Computed values

- Y2Ni2O7 [Fd-3m, No. 227]: DFT-r2SCAN shear modulus (Hill average) 116.2 GPa, Young's modulus (Hill average) 293.9 GPa, elastic constant C11 343.9 GPa, elastic constant C12 139.3 GPa, elastic constant C44 126.6 GPa
- SnGe2 [C222_1, No. 20]: GFN1-xTB (tight binding) (remark: doubtful: it relaxed to a cell whose proportions differ from the given one's by over 8%) shear modulus (Hill average) 24.87 GPa, Young's modulus (Hill average) 66.90 GPa, Poisson's ratio (Hill average) 0.345, Vickers hardness (empirical estimate) 3.756 GPa, longitudinal speed of sound in a polycrystal 3.949 km/s, transverse speed of sound in a polycrystal 1.922 km/s
- zinc-blende CuCl [F-43m]: DFT-PBEsol shear modulus (Hill average) 10.23 GPa, Young's modulus (Hill average) 29.09 GPa, elastic constant C11 70.52 GPa, elastic constant C12 58.74 GPa, elastic constant C44 14.80 GPa; vs experiment: shear modulus = 8.9 GPa, Young's modulus = 24.8 GPa, C11 = 45.4 GPa (cubic, single crystal, 298 K), C12 = 36.3 GPa (single crystal, 300 K), C44 = 13.6 GPa (cubic, single crystal, 298 K)
- BiSbSe2Te [P3m1, No. 156], using the InSbSe2Te cell parameters: r2SCAN+D3(BJ) shear modulus (Hill average) 22.83 GPa, Young's modulus (Hill average) 60.20 GPa, elastic constant C11 93.07 GPa, elastic constant C12 40.25 GPa, elastic constant C13 38.29 GPa